Formula, Symmetry, System, observed, Theory, Remark, Result
Pt2 Si2 Yb1, I4/mmm, -, -, HSE06 hybrid DFT, -, cell volume per atom 17.3 Å3/atom
Heusler TaNi2Ga, -, -, volume = 13.05 Å³/atom (diffraction), r2SCAN meta-GGA, -, cell volume per atom 13.0 Å3/atom
ordered PbS0.4Se0.6, I4/mmm, -1.5% biaxial strain in the (001) plane, -, GW (G0W0 from HSE06), -, calculated bandgap 0.69 eV
Os1 Si2, P4/mmm, -, -, DFT (PBEsol), -, mean density of states in a window of roughly ±0.2 eV centred on E_F 0.210 states/eV per atom; G_Hill 100.6 GPa; Hill-averaged Young's modulus 259.1 GPa; elastic stiffness coefficient c11 387.2 GPa; elastic stiffness coefficient c12 90.90 GPa; elastic stiffness coefficient c13 104.6 GPa
Br6 K1 V1, F-43m, -, -, DFT-LDA, -, cell volume per atom 29.7 Å3/atom
Mo7 Ti1, P4/mmm, -2% biaxial strain in the (001) plane, -, EAM (force field), -, ΔE vs. the undeformed cell 17.35 meV atom⁻¹; average of the two in-plane principal stresses (tension taken as positive) -8.835 GPa
Cs2 Se3 Ti1, Cmcm, +1% biaxial strain in the (010) plane, -, HSE06 hybrid DFT, without LO-TO splitting, highest optical phonon frequency at Γ 361 cm^-1
Ag1 Au2 W1, P4/mmm, -, -, r2SCAN meta-GGA, -, "mean density of states in a window of roughly ±0.2 eV centred on E_F 0.533 states/eV per atom; mean Fermi velocity ⟨v_F⟩ 5.303 10⁵ m/s; Drude ħω_p (rms average over x, y and z) 5.791 eV; intraband plasma frequency ω_p (E ∥ ab) 6.484 eV; ω_p ∥ c 4.065 eV; orientation-averaged ρλ product 10.41 10⁻¹⁶ Ω m²"
Al3 Nb1 Rh1 Ru3, Amm2, -, -, MACE-MPA-0 (machine-learned potential), -, cell volume per atom 14.3 Å3/atom
Au2 Cr1, Fmmm, -, -, MS-B86bl, -, mean density of states in a window of roughly ±0.4 eV centred on E_F 0.467 states/eV per atom; largest atomic spin magnetic moment 3.600 Bohr magnetons
Ge1 N4 Si1 Zn2, I-42m, -3% uniaxial strain along [001], -, optB86b-vdW, -, "ΔE vs. the undeformed cell 5.938 meV atom⁻¹; uniaxial stress (+ tensile, − compressive) -5.574 GPa"
beta-Cu2HgI4, I-42m, +3% uniaxial strain along [001], -, r2SCAN meta-GGA, -, wavenumber of the lowest-lying optical phonon at the Brillouin zone centre (negative if imaginary) 36.20 cm^-1